- Co2InNi2U (No. 20): DFT (LDA) (remark: doubtful: it includes the strain energy of another functional's geometry) energy relative to the Imm2 order -5.073 meV/atom
- C10H12N2O8S2 (No. 2), under biaxial strain of +2% in the (001) plane: PET-OMat-S+D3(BJ) (machine-learned potential) energy relative to the unstrained cell 0.192 meV/atom, mean in-plane stress, positive in tension 0.082 GPa
- Pd3Fe7 (C2/m), spins ferromagnetic: HSEsol computed band gap 0.00 eV
- F6InRh (No. 148): RPA@r²SCAN formation energy -2.13 eV/atom
- Ti12Cu3Ni (I4/mmm): AM05 density of states within about 0.4 eV of the Fermi level 1.101 states/eV per atom
- scheelite-type lutetium orthovanadate: DFT-PBEsol computed smallest direct gap 2.501 eV; vs lab value: LuVO4 (I41/amd): band gap 3.87 eV (luminescence excitation spectra)
- V2CrMo (P4/mmm): PET-OMat-S (machine-learned potential) bulk modulus 216 GPa
- Ni4PtZn (No. 65), ferromagnetic order: DFT-PBEsol lattice constant a 3.608 Å, lattice constant b 10.71 Å, lattice constant c 3.604 Å, density 11.81 g/cm³, mean distance to the nearest neighbour 2.468 Å
- BaFeO6Y2 (No. 148): rSCAN density of states within about 0.2 eV of the Fermi level 0.467 states/eV per atom, spin polarisation near the Fermi level 100 %, largest spin moment on one atom 3.521 μB
- Cu3BiSe4 (P-43m): DFT-r2SCAN formation energy -0.23 eV/atom
- Al4Ti3C6 (R-3m): OFR2 density of states within about 0.4 eV of the Fermi level 0.165 states/eV per atom
- Co4MoPt (No. 216): MACE-MPA-0 (machine-learned potential) bulk modulus 219 GPa
- CuGaV2 (No. 40): DFT-PBEsol (remark: doubtful) density of states within about 0.2 eV of the Fermi level 0.947 states/eV per atom
- manganese(II) pyrophosphate (No. 14): PBEsol+DMFT largest lasting moment of a d shell in the paramagnet 4.873 μB, largest instantaneous moment of a d shell 4.885 μB
- La2CdPtO6 (R-3): B3LYP computed band gap 3.81 eV
- Ti4ZnRh (P4/nmm), +1.5% uniaxial strain along [110], other dimensions held: DFT-PBEsol density of states within about 0.4 eV of the Fermi level 0.752 states/eV per atom, energy relative to the unstrained cell 1.936 meV/atom, uniaxial stress, positive in tension 3.395 GPa